{"formula": "VTi2HfS8", "sg": "Pmmm", "case": "+1% biaxial strain in the (100) plane", "xc": "SevenNet-0 (machine-learned potential)", "atomic volume [Å³/atom]": 20.4}
{"formula": "Pb5C3Ge2", "sg": "R3m", "xc": "PBEsol", "atomic volume [Å³/atom]": 22.7}
{"formula": "PtCo2Fe2", "sg": "I4mm", "xc": "LDA", "atomic volume [Å³/atom]": 11.4}
{"formula": "NiRuSi2", "sg": "P4/mmm", "case": "at 6 GPa", "xc": "r2SCAN", "atomic volume [Å³/atom]": 11.4}
{"formula": "Ba2NF", "sg": "P-3m1", "xc": "PBE", "atomic volume [Å³/atom]": 22.8}
{"formula": "AlScYN3", "sg": "Imm2", "case": "+2.4% biaxial strain in the (001) plane", "xc": "PET-MAD-S 1.6 (machine-learned potential)", "atomic volume [Å³/atom]": 12.0}
{"formula": "NiZr3Si4", "sg": "Pm", "xc": "PBE", "atomic volume [Å³/atom]": 16.9}
{"formula": "Zn4CdYSm2", "sg": "R-3m", "case": "-3% uniaxial strain along [0001]", "xc": "LDA", "atomic volume [Å³/atom]": 20.0}
{"formula": "Sc6TeSe5", "sg": "P3m1", "xc": "PBE+D3(BJ)", "atomic volume [Å³/atom]": 22.5}
{"formula": "ordered In0.75Ga0.25Te", "sg": "I422", "case": "+3% biaxial strain in the (110) plane", "xc": "LDA", "atomic volume [Å³/atom]": 30.4}
{"formula": "AlZr2Ti", "sg": "R-3m", "xc": "SevenNet-0 (machine-learned potential)", "atomic volume [Å³/atom]": 20.1}
{"formula": "V", "sg": "Im-3m", "measured": "volume = 13.86 Å³/atom (diffraction)", "xc": "SevenNet-0 (machine-learned potential)", "atomic volume [Å³/atom]": 13.5}
{"formula": "RuCo2Nb", "sg": "P4/mmm", "xc": "r2SCAN+rVV10", "atomic volume [Å³/atom]": 12.7}
{"formula": "In7P", "sg": "P-6m2", "xc": "PBE", "atomic volume [Å³/atom]": 26.1}
{"formula": "PtIr3Cu6", "sg": "P-6m2", "case": "+2.4% biaxial strain in the (0001) plane", "xc": "PET-OMAD-S (machine-learned potential)", "atomic volume [Å³/atom]": 13.2}
{"formula": "Ru2Sr3O5Br2", "sg": "I4/mmm", "case": "+3% biaxial strain in the (001) plane", "xc": "PBEsol", "atomic volume [Å³/atom]": 16.7}
{"formula": "In2Sc5N7", "sg": "I4/mmm", "case": "at 3 GPa", "xc": "PET-OMat-S (machine-learned potential)", "atomic volume [Å³/atom]": 11.8}
{"formula": "K6Cl5Br", "sg": "Cmmm", "xc": "PBEsol", "atomic volume [Å³/atom]": 26.5}
{"formula": "ordered Si0.5Ge0.5", "sg": "P-3m1", "xc": "revPBE", "atomic volume [Å³/atom]": 22.4}
{"formula": "ZnCuO2", "sg": "P3m1", "xc": "MACE-MPA-0 (machine-learned potential)", "atomic volume [Å³/atom]": 12.1}
{"formula": "ScAgKCsCl6", "sg": "F-43m", "xc": "PBE", "atomic volume [Å³/atom]": 29.0}
{"formula": "Ge2BiSb3Te8", "sg": "R3m", "xc": "rev-vdW-DF2", "atomic volume [Å³/atom]": 31.5}
{"formula": "Ta6Co7", "sg": "R-3m", "xc": "MACE-MPA-0 (machine-learned potential)", "atomic volume [Å³/atom]": 13.8}
{"formula": "TaNbP4", "sg": "Cm", "case": "+2.4% uniaxial strain along [100]", "xc": "AM05", "atomic volume [Å³/atom]": 15.7}
{"formula": "Ni2Co2GeSi3", "sg": "Pm", "xc": "PBEsol", "atomic volume [Å³/atom]": 11.9}
{"formula": "Ni3Pt", "sg": "Fm-3m", "xc": "PBE", "atomic volume [Å³/atom]": 12.3}
{"formula": "cubic ZnTe", "case": "+0.5% biaxial strain in the (110) plane", "measured": "unstrained ZnTe (F-43m): volume = 28.22 Å³/atom (diffraction)", "xc": "PBEsol", "atomic volume [Å³/atom]": 28.1}
{"formula": "MnMgF4", "sg": "Cmmm", "xc": "PBEsol", "atomic volume [Å³/atom]": 12.0}
{"formula": "SnAu5", "sg": "R32", "measured": "volume = 17.88 Å³/atom (diffraction)", "xc": "PET-OMat-S (machine-learned potential)", "atomic volume [Å³/atom]": 18.9}
{"formula": "Ge7C", "sg": "P-43m", "xc": "GFN1-xTB (tight binding)", "atomic volume [Å³/atom]": 21.3}
{"formula": "ordered CdSe0.5Te0.5", "sg": "R3m", "case": "+1.5% biaxial strain in the (0001) plane", "xc": "PBEsol", "atomic volume [Å³/atom]": 31.7}
{"formula": "Ga6Y", "sg": "Pm-3m", "measured": "Ga6Y (P4/nbm): volume = 19.07 Å³/atom (diffraction)", "xc": "PBEsol", "atomic volume [Å³/atom]": 28.5}